{"compound": "half-Heusler TaFeSb", "space_group": "F-43m", "system": "-0.5% biaxial strain in the (001) plane", "method": "GW (G₀W₀@PBE)", "calculated electronic band gap [eV]": 0.56, "experiment": "unstrained TaFeSb (F-43m): band gap 0.53 eV (room-temperature FTIR reflectance)"}
{"compound": "orthorhombic Be3ZnO4", "space_group": "Amm2, #38", "system": "+2.25% [010] uniaxial strain, lateral dimensions fixed", "method": "r²SCAN", "harmonic average of the effective mass of holes over crystal directions [m_0]": 1.380}
{"compound": "monoclinic W4S5Se3", "space_group": "Pm, #6", "system": "Pm ordered phase, 54% dissimilar pairs", "method": "GFN1-xTB (tight binding)", "calculated min. direct gap [eV]": 1.775}
{"compound": "gamma-Li3AsO4", "system": "(001) in-plane biaxial strain of +0.75%", "method": "SevenNet-0+D3(BJ) (machine-learned potential)", "energy difference ΔE with respect to the unstrained lattice [meV per atom]": 0.481, "average in-plane stress (tensile positive) [GPa]": 0.941}
{"compound": "rhombohedral Hf2ZrTiO8", "space_group": "R3m, #160", "method": "PBE", "me* [m_0]": 2.69}
{"compound": "trigonal Ga4N3P", "space_group": "P3m1, #156", "system": "(10-10) biaxial strain, ε∥ = -4.5%, ε⊥ = 0", "method": "PET-OMat-S (machine-learned potential)", "energy difference ΔE with respect to the unstrained lattice [meV per atom]": 60.19, "average in-plane stress (tensile positive) [GPa]": -17.24}
{"compound": "rhombohedral ScTlSe2", "space_group": "R-3m, #166", "method": "r²SCAN", "calculated electronic band gap [eV]": 0.92}
{"compound": "trigonal Al2AsSb", "space_group": "P3m1, #156", "method": "PBEsol", "remark": "doubtful: the gap is so narrow that the bands may be inverted", "harmonic average of the effective mass of holes over crystal directions [m_0]": 0.191}